- tetragonal yttrium oxytelluride (I4/mmm, tetragonal): MACE-MPA-0 (machine-learned potential) volume 19.3 Å^3/atom
- hexagonal BeInAs (P6₃/mmc, hexagonal): GGA-PBEsol formation energy per atom 0.06 eV/atom
- cubic SrTiO3 (Pm-3m), started as Pm-3m: MACE-MPA-0 (machine-learned potential) B_0 174 GPa [expt.: bulk modulus 168.6 GPa (pulse-echo ultrasonics at ambient conditions)]
- tetragonal PbTiO3 (P4mm): GGA-PBE G_Hill 38.34 GPa, Hill-averaged Young's modulus 95.87 GPa, elastic constant C11 174.8 GPa, elastic constant C12 80.80 GPa, elastic constant C13 47.24 GPa [expt.: Young's modulus 81 GPa (298 K), C11 237 GPa (tetragonal), C12 97 GPa (perovskite, 300 K, Brillouin scattering), C13 70 GPa (tetragonal)]
- orthorhombic NbZrHf₂O₈ (Cmmm, orthorhombic): GGA-PBEsol formation energy per atom -3.30 eV/atom
- orthorhombic FeMnCs₂S₄ (Imm2, orthorhombic), (001) in-plane biaxial strain of -3%: PET-OMat-S (machine-learned potential) (remark: not the ground state) strain energy E_s 5.335 meV atom⁻¹, mean in-plane stress (negative in compression) -1.074 GPa
- trigonal AlIn₂As₃ (P3m1, trigonal): GGA-PBEsol Debye characteristic temperature from elastic data 272.1 K
- tetragonal ordered Ge₀.₅Si₀.₅ZrO₄ (I4̄, tetragonal): PBE0@PBE calculated smallest direct gap 7.111 eV
- monoclinic V₃SnLi₂O₈ (Cc, monoclinic): PBE+U maximum site-projected spin moment 1.850 μ_B
- AuBiCl4 (C2/m): PBE+D3(BJ) CBM effective mass 0.71 m_0
- monoclinic Mo₂W₃Ta (Cm, monoclinic), -3% uniaxial deformation along [010]: r²SCAN maximum distance from Mo to its first-shell neighbors 2.793 Å, ⟨ε_⊥⟩ 0.998 %
- GaBP2 (P-4m2), on the lattice of InBP2: revPBE (remark: without LO-TO splitting) top zone-centre optical mode 584 cm⁻¹
- TiSSe, ultrathin sheet, uniaxial ΔL/L_0 = +1.2% along the in-plane direction orthogonal to a shortest lattice vector: GFN1-xTB (tight binding) strain energy E_s 0.568 meV atom⁻¹, uniaxial membrane stress (negative in compression) 0.486 N/m
- α-trizinc divanadate, (100) in-plane biaxial strain of +2.4%: r²SCAN (remark: doubtful) CBM effective mass 3.58 m_0
- Al5BN6 (P3m1): LAK formation energy per atom -1.39 eV/atom
- orthorhombic PbCsBr₂I (Amm2, orthorhombic), -1.5% uniaxial deformation along [100]: GGA-PBEsol m_h* (harmonic average over directions) 0.185 m_0, strain energy E_s 1.121 meV atom⁻¹, uniaxial stress (tension positive) -0.532 GPa
- hexagonal AlB₃N₄ (P6̄m2, hexagonal): MACE-MPA-0 (machine-learned potential) (remark: doubtful: it includes the strain energy of another functional's geometry) formation energy per atom -0.65 eV/atom
- orthorhombic ordered Na₀.₅Li₀.₅TaO₃ (Pmm2, orthorhombic): GGA-PBE calculated bandgap energy 2.25 eV
- Zr4C3N (Pm-3m), on the lattice of Ti4C3N: LDA calculated bandgap energy 0.00 eV
- Ca2PbP2 (P-4m2): rSCAN (remark: doubtful) CBM effective mass 0.50 m_0
- cubic tricesium bismuthide (Fm3̄m, cubic): revPBE+D3(BJ) volume 53.1 Å^3/atom
- rhombohedral cadmium metagermanate (R3̄c, rhombohedral), (0001) in-plane biaxial strain of +2%: GGA-PBEsol m_h* (harmonic average over directions) 2.059 m_0, strain energy E_s 10.54 meV atom⁻¹, mean in-plane stress (negative in compression) 8.180 GPa
- Mg2GeSiN4 (Pc), +1.5% uniaxial strain along [010]: revPBE+D3 m_h* (harmonic average over directions) 1.661 m_0
- KAlF4 (I-4m2): PET-MAD-S 1.6 (machine-learned potential) B_0 27 GPa
- α-tin(II) oxide, (100) in-plane biaxial strain of -0.8%: PBE+D3(BJ) calculated bandgap energy 0.00 eV [expt.: unstrained SnO (P4/nmm): band gap 0.7 eV (indirect, approximate)]
- GaSc2AlB2N6 (Cm): GGA-PBE shortest bond length from Sc to its first coordination sphere 2.030 Å, maximum distance from Sc to its first-shell neighbors 2.587 Å
- Fe2Ti2O7 (C2/m): r²SCAN maximum site-projected spin moment 4.110 μ_B
- Cu2AgSn (Fm-3m), +2.25% biaxial strain in the (001) plane: WC D(E) averaged from about 0.2 eV below to about 0.2 eV above E_F 0.230 states/eV per atom, mean Fermi speed 11.52 10⁵ m/s, strain energy E_s 1.702 meV atom⁻¹, mean in-plane stress (negative in compression) 0.618 GPa
- sphalerite zinc monoselenide, (110) in-plane biaxial strain of -0.75%: PET-OMAD-S (machine-learned potential) strain energy E_s 0.916 meV atom⁻¹, mean in-plane stress (negative in compression) -0.888 GPa
- GeGaSbTe4 (I-4m2): LDA formation energy per atom 0.01 eV/atom
- cubic Bi₂Na (Fd3̄m, cubic): r²SCAN (remark: doubtful: the k-mesh, or the interpolation on it, may be too coarse) D(E) averaged from about 0.2 eV below to about 0.2 eV above E_F 0.582 states/eV per atom
- B11 CuTi, +0.75% uniaxial deformation along [110]: r²SCAN D(E) averaged from about 0.2 eV below to about 0.2 eV above E_F 0.578 states/eV per atom, mean Fermi speed 3.902 10⁵ m/s, strain energy E_s 0.280 meV atom⁻¹, uniaxial stress (tension positive) 1.394 GPa